Sn7Nb12O44 (P-1), (010) surface; G₀W₀@r2SCAN, with the vacuum from r2SCAN; ionization energy (G0W0) 9.24 eV; EA (G0W0) 4.75 eV
AgIn7Ge7O24(SO4) (P1); r2SCAN meta-GGA; volume 13 Å3/atom
Mo3N4 (P63/mmc), no spin; r2SCAN+rVV10; crystal density 8.36 g cm⁻³; cohesion energy 5.78 eV/atom; total DOS at the Fermi energy 0.366 per eV per atom
Na6WN4 (P63mc); r2SCANh; calculated Eg^dir 2.74 eV; calculated band gap with SOC 2.74 eV; crystal density 3.91 g cm⁻³; energy above the convex hull of competing phases -44 meV per atom
Sr2BeSb2 (Pnma), (011) surface; r2SCAN+rVV10; specific surface energy 0.6 J m⁻²
NiPd4 (I4/m), (101) surface; r2SCAN meta-GGA; electron work function 4.7 eV
CaHg3Cd3O6(OH)Cl (Cm); r2SCAN+rVV10; bulk modulus 37 GPa
La3WO7 (P21/m); r2SCAN+U; formation energy per atom -3.4 eV/atom
Sr2IrTaO6 (P21/c), (001) surface; r2SCAN meta-GGA (remark: may be polar); specific surface energy 1.5 J m⁻²
BiAsS3 (P21/c); r2SCAN+rVV10; crystal density 5.20 g cm⁻³; energy above the convex hull of competing phases 40 meV per atom; cohesion energy 3.24 eV/atom
LuTa2C3 (C2/m); r2SCAN meta-GGA; formation energy per atom -0.8 eV/atom
ReO3-type uranium(VI) oxide; r2SCANh; calculated bandgap energy 2.8 eV [experimental value: band gap 2.17 eV (experimental value quoted from Idriss)]